DFT results

According to r2SCAN, a sheet of MnSb2F12 (-0.75% uniaxial strain in its plane, at right angles to a shortest lattice vector) has a length of lattice vector a of 5.123 Å, a b of 5.513 Å, a mean nearest-neighbour distance of 1.910 Å, a vertical height h between the lowest and highest atoms of 7.410 Å, a shortest bond length from Mn to its first coordination sphere of 2.109 Å and a longest Mn bond length in the first coordination shell of 2.114 Å. According to GFN1-xTB (tight binding), wurtzite GaP (P63mc) (+1.5% biaxial strain in the (0001) plane) has an average volume per atom of 23.1 Å³/atom. Measurements on unstrained GaP (F-43m) find a volume of 20.24 Å³/atom (diffraction). According to GFN1-xTB (tight binding), trigonal Ga₄Al₂P₃As₃ (P3m1, #156) has a polycrystalline shear modulus in the Voigt-Reuss-Hill approximation of 31.23 GPa, an isotropic Young's modulus in the Voigt–Reuss–Hill (VRH) scheme of 79.55 GPa, an elastic stiffness coefficient c11 of 106.3 GPa, an elastic stiffness coefficient c12 of 43.14 GPa, an elastic stiffness coefficient c13 of 25.22 GPa and an elastic stiffness coefficient c33 of 127.4 GPa. At the PBEsol level, monoclinic Al₅PAs₃Sb (Cm, #8) shows a m_h* (harmonic average over directions) of 0.349 m0. According to PBE, monoclinic PtPd₂NiSi₄ (Pm, #6) ((001) in-plane biaxial strain of -0.8%) has a near-Fermi-level density of states (DOS, window half-width ≈ 0.2 eV) of 0.288 states/eV per atom, a strain energy of 1.396 meV atom⁻¹ and an average in-plane stress (σ_xx + σ_yy)/2 (tensile > 0) of -1.917 GPa. At the PBEsol level, NaAuCl2 (Amm2) (at 3 GPa) shows a b of 3.510 Å, a c lattice constant of 11.09 Å, a calculated density of 6.237 g/cm^3, a mean nearest-neighbour distance of 2.636 Å, a shortest bond length from Na to its first coordination sphere of 2.666 Å and a relative change in volume ΔV/V_0 of -9.763 %. According to rev-vdW-DF2, monoclinic BeMnPCl (Cm, #8) has a heat of formation of -0.38 eV per atom. According to PBEsol, tetragonal HfCoNiSi₂ (I-4m2, #119) ((110) in-plane biaxial strain of +3.6%) has a length of lattice vector a of 3.719 Å, a c lattice constant of 10.00 Å, a calculated density of 8.473 g/cm^3, a mean nearest-neighbour distance of 2.383 Å, a shortest bond length from Si to its first coordination sphere of 2.276 Å and a longest Si bond length in the first coordination shell of 2.376 Å. According to PBE, Ba2MnCoO6 (P4/mmm) has a near-Fermi-level density of states (DOS, window half-width ≈ 0.2 eV) of 0.623 states/eV per atom, a spin polarization near the Fermi level of 29.28 % and a max. atomic spin moment m_s of 2.295 μ_B. At the LAK level, MgLa2O4 (I4/mmm) (-0.8% biaxial strain in the (001) plane) shows an average volume per atom of 13.7 Å³/atom. According to PBE+U, orthorhombic CaFeB₃O₇ (Cmme, #67) has a magnetic moment per atom of 0.00 μ_B/atom. At the EAM (force field) level, monoclinic Fe₃CoPt₄ (C2/m, #12) shows a minimum optical phonon frequency ω_min at the Γ point (imaginary modes negative) of 49.78 cm-1.